Computed values

tetragonal rutile vanadium dioxide, +3% [100] uniaxial strain; PBEsol; DOS within ~0.2 eV of EF 0.516 states/eV per atom; spin polarization ratio near the Fermi energy 81.01 %; largest local magnetic moment (spin contribution) 0.798 Bohr magnetons; E_strained − E_unstrained 4.182 meV per atom; σ_uniaxial (tensile > 0) 4.907 GPa
Ge3Si3Sn2 in P3m1; LAK (remark: doubtful: so small a gap may close between the k-points); calculated energy gap 0.1 eV
cubic perovskite lanthanum gallate; optB88-vdW; bulk modulus B 180 GPa; vs measured: LaGaO3 (Pnma): bulk modulus = 172 GPa (isothermal equation of state from diffraction to 2.2 GPa)
Ge7Si3 in R3m; PBEsol (remark: doubtful); me* 0.04 m0
LaYO3 in P-3m1, -1.5% biaxial strain in the (0001) plane; PBEsol (remark: doubtful); me* 1.07 m0
GeSSeSn in R3m; LDA; calculated direct gap Eg,dir 0.201 eV
Br3I3Rb2S in R3m, sheared by +4.5% between the [0001] and [1-100] axes; PET-OMat-S+D3(BJ) (machine-learned potential); E_strained − E_unstrained 1.369 meV per atom; shear stress component 0.298 GPa
NbSi8Ti4Zr3 in Pmm2; optB88-vdW; DOS within ~0.4 eV of EF 0.566 states/eV per atom
BaTe2 in I4/mcm, +2% biaxial strain in the (001) plane, other dimensions held; PBE0; calculated direct gap Eg,dir 2.675 eV
BeSeTeZn in P3m1, under biaxial strain of +1.5% in the (0001) plane, other dimensions fixed; PBE; average distance from each atom to its closest neighbor 2.378 Å; minimum first-shell coordination distance d_min of Be 2.253 Å; distance from beryllium to the furthest atom in its first coordination sphere 2.498 Å
Ge5Pb2Si5 in P3m1; PBEsol; DOS within ~0.4 eV of EF 0.132 states/eV per atom
Ba4O9V2 in P6_3/m; PBE+U; largest local magnetic moment (spin contribution) 0.000 Bohr magnetons
NbO6Pb2Sc in P4/mmm; r2SCAN; calculated energy gap 1.8 eV; vs measured: NbO6Pb2Sc (alloy, Pm-3m): band gap = 3.2 eV (optical absorption edge)
AlPrSn in I4_1md, under biaxial strain of +3% in the (001) plane, other dimensions fixed; SevenNet-0 (machine-learned potential); E_strained − E_unstrained 15.78 meV per atom; mean biaxial stress (tension positive) 3.018 GPa
hafnium nitride bromide (HfNBr), ultrathin sheet; revPBE; VBM depth below vacuum 6.2 eV
CuAu-I ordered GaInAs2 in P-4m2, +1% biaxial strain in the (001) plane; r2SCAN0; calculated energy gap 1.5 eV; vs measured: Ga0.5In0.5As (alloy, F-43m): band gap = 0.72 eV (polycrystal, 300 K, direct, n = 5e16 to 2.5e18 cm-3, photoconductivity)
Ga2PSb in P-4m2; PBE0; calculated energy gap 1.3 eV
CsCl-type iron monoaluminide, under biaxial strain of +2.4% in the (001) plane, other dimensions fixed; LDA; DOS within ~0.2 eV of EF 1.084 states/eV per atom; avg. Fermi velocity vF 3.081 10⁵ m/s; spin polarization ratio near the Fermi energy -76.18 %; largest local magnetic moment (spin contribution) 0.785 Bohr magnetons; E_strained − E_unstrained 17.76 meV per atom; mean biaxial stress (tension positive) 9.606 GPa; vs measured: unstrained FeAl (Pm-3m): ordered moment = 0 μB (for Fe)
SrSi2 in P4132; PET-OMat-S (machine-learned potential); bulk modulus B 59 GPa; vs measured: bulk modulus = 50.3 GPa (SrSi2 type)
sodium tellurite (Na2TeO3) in Pma2; RPBE; orientationally averaged effective hole mass (harmonic average) 1.905 m0
Br2H2K2Zn in P4/mmm; PBE+D3(BJ); me* 0.48 m0
orthorhombic barium hydride; PBEsol; atomic volume 18 A^3/atom; vs measured: volume = 18.54 Å³/atom (diffraction)
C15 NaPt2 in Fd-3m, at 2.5 GPa; revPBE; DOS within ~0.2 eV of EF 0.370 states/eV per atom
Ge2NbTi in Cmmm, sheared by +3.6% between the [010] and [001] axes; LDA; DOS within ~0.2 eV of EF 0.552 states/eV per atom